Within PET-MAD-S 1.6 (machine-learned potential), tetragonal BaC$_2$ is found to have a cell volume per atom of 23.2 A^3/atom.

Ge2V2Te5 (space group P-3m1) (-0.5% biaxial strain in the (0001) plane) was studied in rVV10, where its cell volume per atom equals 27.0 A^3/atom.

monoclinic Sc$_5$AlN$_6$ (scandium aluminum nitride) (space group C2/m, #12) was studied in PBE, where its cell volume per atom equals 11.1 A^3/atom.

Within optB88-vdW, BaSrTi2O6 (space group P4mm) (+1.5% biaxial strain in the (001) plane) (remark: doubtful: the cell isn't fully relaxed) is found to have a cell volume per atom of 12.9 A^3/atom.

Within PBE, monoclinic In$_4$GaAlP$_6$ (indium gallium aluminum phosphide) (space group Cm, #8) ([100] axis strained uniaxially by -1.5%) is found to have a cell volume per atom of 24.5 A^3/atom.

hexagonal BeSc$_2$P$_2$Te (space group P-6m2, #187) was studied in r2SCAN, where its cell volume per atom equals 24.2 A^3/atom.

In the lab, Sc2O3 (Ia-3) shows a volume of 11.92 Å³/atom (diffraction). rhombohedral Sc$_2$O$_3$ (scandium oxide) (space group R-3c, #167) was studied in PBE, where its cell volume per atom equals 11.9 A^3/atom.

Within PBE, TaNbP2 (space group Cm) (at 3 GPa) is found to have a cell volume per atom of 15.7 A^3/atom.

LiRh (space group P-6m2) (-3% biaxial strain in the (0001) plane) was studied in PBE+rVV10L, where its cell volume per atom equals 12.5 A^3/atom.

In experiments on unstrained CsCdCl3 (Pm-3m), the volume is 28.12 Å³/atom (diffraction). Within BLYP, cubic CsCdCl3 (space group Pm-3m) (-3% biaxial strain in the (001) plane) is found to have a cell volume per atom of 31.3 A^3/atom.

monoclinic Zn$_2$SnGeN$_4$ (space group Pc, #7) (biaxially strained by -1% in the (010) plane) was studied in PET-OMat-S (machine-learned potential), where its cell volume per atom equals 12.7 A^3/atom.

orthorhombic Nb$_3$C$_2$ (niobium carbide) (space group Pnma, #62) was studied in MACE-MPA-0 (machine-learned potential), where its cell volume per atom equals 12.5 A^3/atom.

Ru2Cl3Br3 (space group Amm2) (+1% uniaxial strain along [100]) was studied in rev-vdW-DF2, where its cell volume per atom equals 24.3 A^3/atom.

Within PBEsol, trigonal Cd$_6$S$_3$SeTe$_2$ (space group P3m1, #156) (biaxially strained by +3% in the (11-20) plane) is found to have a cell volume per atom of 28.6 A^3/atom.

Within PET-OMat-S (machine-learned potential), HfZrO4 (space group Pc) (-0.5% biaxial strain in the (001) plane) is found to have a cell volume per atom of 11.3 A^3/atom.

trigonal ZrTiNbN$_3$ (zirconium titanium niobium nitride) (space group P3m1, #156) was studied in PET-OMat-S (machine-learned potential), where its cell volume per atom equals 10.9 A^3/atom.

hexagonal ordered PbS$_{0.25}$Se$_{0.75}$ (space group P-6m2, #187) was studied in r2SCAN, where its cell volume per atom equals 35.1 A^3/atom.

Measurements on CsHgF3 (Pm-3m) find a volume of 19.09 Å³/atom (diffraction). cubic perovskite CsHgF$_3$ was studied in PBE+D3(BJ), where its cell volume per atom equals 19.3 A^3/atom.

orthorhombic ZrTaSi$_2$ (zirconium tantalum silicide) (space group Pmc2$_1$, #26) was studied in PET-OMat-S (machine-learned potential), where its cell volume per atom equals 16.5 A^3/atom.

In experiments on TiRu (Pm-3m), the volume is 14.47 Å³/atom (diffraction). CsCl-type TiRu was studied in r²SCAN+rVV10, where its cell volume per atom equals 14.4 A^3/atom.

MnFe2Ni9 (space group Cmmm) (+0.8% biaxial strain in the (001) plane) was studied in PBEsol, where its cell volume per atom equals 10.8 A^3/atom.

In the lab, Ni (Fm-3m) shows a volume of 10.94 Å³/atom (293 K, diffraction). Ni (space group Fm-3m) was studied in PBE+rVV10L, where its cell volume per atom equals 10.7 A^3/atom.

cubic MoSi (molybdenum silicide) (space group P2$_1$3, #198) (biaxially strained by +1.2% in the (110) plane) was studied in SevenNet-0 (machine-learned potential), where its cell volume per atom equals 14.7 A^3/atom.

Within PBE, monoclinic Ga$_6$Al$_2$NP$_7$ (space group Pm, #6) is found to have a cell volume per atom of 19.5 A^3/atom.

tetragonal Ga$_4$SbAs$_2$P (space group P-42m, #111) was studied in GFN1-xTB (tight binding), where its cell volume per atom equals 24.8 A^3/atom.

rhombohedral Mo-Al compound Mo$_6$Al$_7$ (space group R-3m, #166) ([11-20] axis strained uniaxially by -0.8%) was studied in EAM (force field), where its cell volume per atom equals 16.2 A^3/atom.

cubic Al-Ag compound AlAg$_3$ (space group Pm-3m, #221) was studied in PBEsol, where its cell volume per atom equals 16.2 A^3/atom.

monoclinic HfTi$_2$VO$_8$ (hafnium titanium vanadium oxide) (space group Pm, #6) was studied in PBEsol, where its cell volume per atom equals 10.7 A^3/atom.

orthorhombic Co-Cu-Ni compound CoCu$_2$Ni (space group Cmmm, #65) was studied in PET-OMat-S (machine-learned potential), where its cell volume per atom equals 11.3 A^3/atom.

Within LAK, trigonal HgCd$_2$S$_2$Se (space group P3m1, #156) is found to have a cell volume per atom of 28.2 A^3/atom.

AuAg2Cu2In7 (space group P2) (at 6 GPa) was studied in PET-OMAD-S (machine-learned potential), where its cell volume per atom equals 18.6 A^3/atom.

monoclinic Fe-Co-Pt-Ni compound Fe$_4$Co$_2$PtNi (space group C2/m, #12) was studied in MACE-MPA-0 (machine-learned potential), where its cell volume per atom equals 12.2 A^3/atom.